trithorium tetranitride (Th3N4) (R-3m)
functional: MS2
formation energy from the elements: -1.61 eV/atom
measured: formation enthalpy -309.5 kcal/mol (298 K)

AlB2-type lutetium diboride
functional: LAK
formation energy from the elements: -0.69 eV/atom

WCl6 (R-3)
functional: DFT (r2SCAN)
formation energy from the elements: -1.05 eV/atom
measured: formation enthalpy -602.5 kJ/mol (298 K)

TlCuSe2 (I-42d)
functional: OFR2
formation energy from the elements: -0.26 eV/atom
measured: formation enthalpy -98 kJ/mol, or -0.254 eV per atom (at 298 K, by electromotive force measurements)

Heusler Pd2MnSn
functional: OFR2
formation energy from the elements: -0.41 eV/atom

A15 Mo3Al
functional: revTPSS
formation energy from the elements: -0.23 eV/atom

Fe2(SeO3)3 (P63/m)
functional: PET-OMATPES (a learned potential that was trained on r²SCAN), at its own relaxed structure and not DFT's
formation energy from the elements: -1.08 eV/atom
measured: Fe2(SeO3)3 (phase not stated): formation enthalpy -1706.2 kJ/mol (298 K)

Na2SO3 (P-3)
functional: LAK
formation energy from the elements: -1.85 eV/atom
measured: formation enthalpy -260.6 kcal/mol (hexagonal)

C14 Laves phase NbFe2
functional: HSE06+D3
formation energy from the elements: 0.06 eV/atom
measured: formation enthalpy -11.1 kcal/mol (298 K)

cubic spinel trigermanium tetranitride
functional: OFR2
formation energy from the elements: -0.09 eV/atom
measured: Ge3N4 (phase not stated): formation enthalpy -63 kJ/mol

rock-salt ZrN (Fm-3m)
functional: MS2
formation energy from the elements: -1.86 eV/atom
measured: formation enthalpy -365.3 kJ/mol (fcc metal lattice, 298 K)

β-selenium(IV) chloride
functional: r²SCAN+D4
formation energy from the elements: -0.50 eV/atom
measured: formation enthalpy -183.3 kJ/mol, or -0.38 eV/atom (298 K)